Computed values

1. CuNOF4 (space group I4cm): r²SCAN+U+rVV10 density 3.12 g/cm3, ΔE vs. competing phases 46 meV per atom
2. L12 LaPb3 (space group Pm-3m): r2SCAN magnetic moment 0.00 μB/atom
3. TiHf₇O₁₆ (space group P4̄m2): r2SCAN magnetic moment 0.00 μB/atom
4. NaScB4 (space group P6/mmm): r2SCAN atomic volume 10.8 Å3/atom
5. Cu3ScGa2O6 (space group P63/mcm): r²SCAN+U calculated band gap Eg 2.09 eV
6. As₃Cl₇ (space group P1̄): G₀W₀@r²SCAN, before the exciton one-shot GW bandgap before subtracting the exciton binding energy 4.18 eV
7. Fe₂CaAs₂ (011̄1) surface (space group P3̄m1): r2SCAN work function 3.88 eV; vs experimental value: Fe2CaAs2 (122-type iron arsenide, I4/mmm): work function = 2.7 eV ((001) face, photoemission spectroscopy)
8. TiAl₂O₅ (space group C2/c): r2SCAN formation energy -3.26 eV atom⁻¹; vs experimental value: TiAl2O5 (rhomb, Cmcm): formation enthalpy = -2607.1 kJ/mol (298 K)
9. GaBeAsTe (space group P3m1), carriers: electrons: HSE06 with spin-orbit coupling where it matters, over all directions conduction-band effective mass 0.17 m₀
10. Sr4Si4C3 (space group P21), temperature: 300: HSE06 κL,c (300 K, BTE, HSE06) 0.59 W/m-K
11. CsInTeO₃BrCl (space group P2₁/c): r2SCAN lattice thermal conductivity along the most conductive direction at room temperature (BTE, r2SCAN) 0.57 W/m-K
12. Sc₃ZnMgSbS₈ (space group R3m): HSE06 calculated smallest direct gap 1.98 eV, density 3.27 g/cm3, ΔE vs. competing phases 36 meV per atom
13. Sn₄Sr₃S₅ (space group R3̄m): r²SCAN+rVV10 formation energy -1.33 eV atom⁻¹
14. HfN (space group P6₃/mmc), spin-orbit: if heavy: the bands' velocities (r²SCAN, with PBEsol's spin-orbit correction) plasma frequency ωp (r²SCAN, with any spin-orbit correction) 2.49 eV
15. Th₄La₃N₇ (022̄1) surface (space group R3): r2SCAN surface formation energy 1.22 J/m²
16. RbH (space group P6₃/mmc): r2SCAN density 2.70 g/cm3, ΔE vs. competing phases 18 meV per atom, cohesive energy 1.78 eV atom⁻¹; vs experimental value: RbH (Fm-3m): cohesive energy = 1.82 eV per atom; RbH (cubic, Fm-3m): density = 2.6 g/cm³ (298 K)
17. NdCrB₂O₆ (101̄1) surface (space group R3̄): r2SCAN surface formation energy 1.16 J/m²
18. GeWO₄ (space group C2/m): r2SCAN atomic volume 10.2 Å3/atom
19. Ta4ON4 (space group I4/m): r2SCAN formation energy -1.41 eV atom⁻¹
20. FeCo2Ni3Pt3 (space group Imm2): r2SCAN atomic volume 12.6 Å3/atom
21. NOPF₆ (2 1̄ 2) surface (space group P1̄): r²SCAN+rVV10 surface formation energy 0.26 J/m²
22. VCuLi₂S₄ (space group Pma2): r2SCAN atomic volume 23.4 Å3/atom
23. TlKSe (space group Pnma): r²SCAN+rVV10 atomic volume 32.6 Å3/atom
24. Ca4LaBiTa2O12 (space group R3), (01-18) surface: r2SCAN (remark: may be polar) surface formation energy 1.13 J/m²